Calculated properties

[GGA-PBEsol] Sn4S5Se2Te [Cm], +2.25% biaxial strain in the (001) plane: average volume per atom = 26.0 Å3/atom
[r2SCAN meta-GGA] rock-salt BaTe [Fm-3m], +1.2% uniaxial strain along [001]: average volume per atom = 44.9 Å3/atom; vs measured: unstrained BaTe (Fm-3m): volume 42.62 Å³/atom (diffraction)
[GGA-PBEsol] ClMn₂P [P3m1], ↑↓↑↓ spin stacking of (11-20) planes: average volume per atom = 14.4 Å3/atom
[EAM (force field)] L11 AgPd: average volume per atom = 15.7 Å3/atom